First-principles data

* Cr3Si-type Mo₃Al, on the lattice of Mo3Ga: DFT-PBEsol phonon-limited resistivity at 300 K 19 μΩ cm; vs lab value: unstrained Mo3Al (Pm-3n): resistivity = 45.9 μΩ cm (293 K)
* B2 TiRu (Pm-3m): DFT (r2SCAN) phonon-limited resistivity at 300 K 5 μΩ cm
* α-Ta2C (P-3m1), +1% uniaxial strain along [0001]: DFT (r2SCAN) phonon-limited resistivity at 300 K 15 μΩ cm; vs lab value: unstrained Ta2C (P-3m1): resistivity = 49 μΩ cm (293 K)
* Ta (Im-3m): DFT (r2SCAN) phonon-limited resistivity at 300 K 14 μΩ cm; vs lab value: resistivity = 13.1 μΩ cm (293 K)
* MoTiN2 (P-6m2): DFT-PBEsol phonon-limited resistivity at 300 K 57 μΩ cm
* B11 ZrAg (P4/nmm): DFT-PBEsol phonon-limited resistivity at 300 K 15 μΩ cm
* TiZr2N3 (I4/mmm), on the lattice of HfZr2N3: DFT-PBEsol phonon-limited resistivity at 300 K 52 μΩ cm
* CsCl-type PdIn: DFT (r2SCAN) phonon-limited resistivity at 300 K 11 μΩ cm
* cubic Ti₃CdC (titanium cadmium carbide) (Pm-3m, #221): DFT-PBEsol phonon-limited resistivity at 300 K 33 μΩ cm
* CrB-type CaSi (Cmcm, #63), +1.6% biaxial strain in the (001) plane, other dimensions held: DFT-PBEsol phonon-limited resistivity at 300 K 35 μΩ cm; vs lab value: unstrained CaSi (CrB type, Cmcm): resistivity = 61.8 μΩ cm (300 K, four-point van der Pauw)
* Lu (P63/mmc): DFT-PBEsol phonon-limited resistivity at 300 K 38 μΩ cm; vs lab value: resistivity = 58.2 μΩ cm (hcp, 298 K)
* InAg2Sb (P-6m2): DFT-PBEsol phonon-limited resistivity at 300 K 15 μΩ cm
* trigonal Ni-Cu-Al compound NiCuAl₃ (P3m1, #156): DFT-PBEsol phonon-limited resistivity at 300 K 5 μΩ cm
* CsCl-type IrAl, at 6 GPa: DFT (r2SCAN) phonon-limited resistivity at 300 K 3 μΩ cm
* cubic Pt (Fm-3m, #225): DFT-PBEsol phonon-limited resistivity at 300 K 8 μΩ cm; vs lab value: resistivity = 10 μΩ cm (293 K, wire)
* trigonal Al-Cu compound Al₂Cu (P-3m1, #164): DFT (r2SCAN) phonon-limited resistivity at 300 K 5 μΩ cm; vs lab value: Al2Cu (body-centered tetragonal, I4/mcm): resistivity = 8 μΩ cm
* tetragonal ZrTi₂N₃ (zirconium titanium nitride) (I4/mmm, #139): DFT-PBEsol phonon-limited resistivity at 300 K 26 μΩ cm
* RuPtAgGa (F-43m), on the lattice of RuPtAgAl: DFT (r2SCAN) phonon-limited resistivity at 300 K 19 μΩ cm
* trigonal Ag-Pd-Sn compound AgPdSn₂ (P-3m1, #164), on the lattice of AgCuSn2: DFT-PBEsol phonon-limited resistivity at 300 K 13 μΩ cm
* cubic Ca-Li compound CaLi (Pm-3m, #221): DFT (r2SCAN) phonon-limited resistivity at 300 K 6 μΩ cm
* B2 CaPd: DFT (r2SCAN) phonon-limited resistivity at 300 K 7 μΩ cm
* tetragonal Al-Ag compound Al₃Ag (P4/mmm, #123): DFT-PBEsol phonon-limited resistivity at 300 K 4 μΩ cm
* B2 RuAl (Pm-3m): DFT-PBEsol phonon-limited resistivity at 300 K 7 μΩ cm; vs lab value: resistivity = 14.3 μΩ cm (polycrystal, 300 K, van der Pauw)
* Ti2AlN (P63/mmc): DFT (r2SCAN) phonon-limited resistivity at 300 K 18 μΩ cm; vs lab value: resistivity = 35.002 μΩ cm (MAX phase, polycrystal, conductivity of a pellet)
* rhombohedral Y₂C (yttrium carbide) (R-3m, #166), -3% biaxial strain in the (0001) plane, other dimensions held: DFT-PBEsol phonon-limited resistivity at 300 K 40 μΩ cm; vs lab value: unstrained Y2C (R-3m): resistivity = 446 μΩ cm (293 K)
* trigonal Pt-Cu-Al compound PtCuAl (P3m1, #156): DFT-PBEsol phonon-limited resistivity at 300 K 9 μΩ cm
* Pt2Al3 (P-3m1), +0.5% uniaxial strain along [0001]: DFT-PBEsol phonon-limited resistivity at 300 K 6 μΩ cm
* tetragonal Mo-Rh-Pt compound Mo₂RhPt (P4mm, #99), on the lattice of Ru2RhPt: DFT-PBEsol phonon-limited resistivity at 300 K 9 μΩ cm
* cubic Rb (Im-3m, #229): DFT (r2SCAN) phonon-limited resistivity at 300 K 5 μΩ cm; vs lab value: resistivity = 12.8 μΩ cm (293 K)
* hexagonal Pt-Cu compound PtCu (P-6m2, #187), on the lattice of AlCu: DFT (r2SCAN) phonon-limited resistivity at 300 K 5 μΩ cm
* orthorhombic CaGe (calcium germanide) (Cmcm, #63): DFT-PBEsol phonon-limited resistivity at 300 K 34 μΩ cm
* B1 ZrN, -2% biaxial strain in the (001) plane: DFT (r2SCAN) phonon-limited resistivity at 300 K 13 μΩ cm; vs lab value: unstrained ZrN (fcc, Fm-3m): resistivity = 21 μΩ cm